DFT results

Crystal & Space group & Case & Theory & Remark & Result & experiment \\
\hline
monoclinic GaAl5P5As & #8 & +2% biaxial strain in the (001) plane & PBEsol & without LO-TO splitting & highest-frequency Γ mode without LO–TO splitting 429 1/cm & - \\
orthorhombic indium sulfide InS & #58 & +1% biaxial strain in the (001) plane & PBEsol & without LO-TO splitting & highest-frequency Γ mode without LO–TO splitting 314 1/cm & unstrained InS (Pnnm): highest zone-centre phonon 317.6 cm⁻¹ (single crystal, 300 K, Raman scattering) \\
monoclinic niobium oxide Nb2O3 & #15 & - & PBEsol+DMFT & - & largest screened d-shell local moment in the paramagnetic phase 0.031 μ_B; instantaneous d-shell moment (maximum over sites) 1.507 μ_B; ratio of the quasiparticle effective mass to the band mass 1.101 & - \\
tetragonal lutetium scandium indium nitride LuSc2InN & #123 & - & r²SCAN+D3(BJ)-ATM & - & E_form -1.27 eV atom⁻¹ & - \\
cubic gallium niobium oxide GaNbO4 & #216 & - & SevenNet-0 (machine-learned potential) & - & average volume per atom 26.0 A^3/atom & GaNbO4 (C2): volume 12.59 Å³/atom (diffraction) \\
TiAl5 & C2/m & - & r2SCAN & without LO-TO splitting & highest-frequency Γ mode without LO–TO splitting 351 1/cm & - \\
tetragonal NbTi3C2N2 & #139 & - & GFN1-xTB (tight binding) & - & lowest optical-branch frequency at the BZ center (negative for an imaginary mode) 141.4 1/cm & - \\
monoclinic NbO2F & #9 & - & r²SCAN+D3(BJ) & - & ω_max(Γ) of the simulation cell 997.2 1/cm & - \\
tetragonal cobalt aluminum germanide Co5Al4Ge & #123 & +0.5% uniaxial strain along [001] & PBEsol & - & magnetic moment per atom 0.12 μB/atom & - \\
tetragonal Hf2PdPt3 intermetallic & #99 & - & HSE06 & - & computed energy gap 0.00 eV & - \\
hexagonal calcium aluminum oxide CaAl2O4 & #182 & - & HSE06 & - & computed energy gap 4.82 eV & - \\
tetragonal magnesium cadmium sulfide Mg3CdS4 & #115 & - & PBEsol+SOC & - & average volume per atom 23.1 A^3/atom & - \\
211 MAX phase V2AlC & - & +4.5% uniaxial strain along [1-100] & HISS & - & density of states within about 0.2 eV of the Fermi energy 0.393 states/eV per atom; energy relative to the unstrained structure 17.65 meV/atom; uniaxial stress (tension positive) 11.85 GPa & - \\
tetragonal Ag2InBSe4 & #82 & - & PET-OMAD-S (machine-learned potential) & - & bulk elastic modulus 64 GPa & - \\
orthorhombic YZrCu2 intermetallic & #38 & - & r²SCAN+SOC & doubtful: it includes the strain energy of another functional's geometry & E_form -0.13 eV atom⁻¹ & - \\
trigonal ZrSSe & #156 & - & LDA & - & average volume per atom 22.2 A^3/atom & - \\
ScPt2Cu & I4/mmm & - & vdW-DF3-opt2 & - & density of states within about 0.2 eV of the Fermi energy 0.342 states/eV per atom; Fermi velocity averaged over the Fermi surface 6.235 10⁵ m/s & - \\
tetragonal titanium molybdenum carbide Ti2Mo2C3 & #139 & - & LAK & - & density of states within about 0.2 eV of the Fermi energy 0.515 states/eV per atom & - \\
trigonal copper oxide Cu3O & #162 & at 6 GPa & SevenNet-l3i5 (machine-learned potential) & doubtful: it relaxed to a cell whose proportions differ from the given one's by over 8%; without LO-TO splitting & highest-frequency Γ mode without LO–TO splitting 400 1/cm & - \\
Ba4LiZn3Ge4 & I-42m & - & PET-OMat-S (machine-learned potential) & - & lowest optical-branch frequency at the BZ center (negative for an imaginary mode) 57.36 1/cm & - \\
tetragonal Mg3TiAg4 intermetallic & #123 & - & MACE-MPA-0 (machine-learned potential) & - & bulk elastic modulus 63 GPa & - \\
hexagonal TaRhNi intermetallic & #194 & - & HISS & doubtful & density of states within about 0.2 eV of the Fermi energy 0.197 states/eV per atom & - \\
monoclinic MgCd2SeSTe & #8 & +3% biaxial strain in the (001) plane & PET-OMat-S+D3(BJ) (machine-learned potential) & - & lowest optical-branch frequency at the BZ center (negative for an imaginary mode) 45.41 1/cm & - \\
trigonal Cd2HgSTe2 & #156 & - & PET-OMat-S (machine-learned potential) & - & average volume per atom 33.0 A^3/atom & - \\